When LaZr2Si (Cmcm) is calculated with DFT-PBEsol, the average volume per atom is 23.5 Å^3/atom.

When RbEuO2 (R-3m) is calculated with MS-PBEl, the average volume per atom is 18.5 Å^3/atom. In experiments on RbEuO2 (R-3m), the volume is 17.98 Å³/atom (diffraction).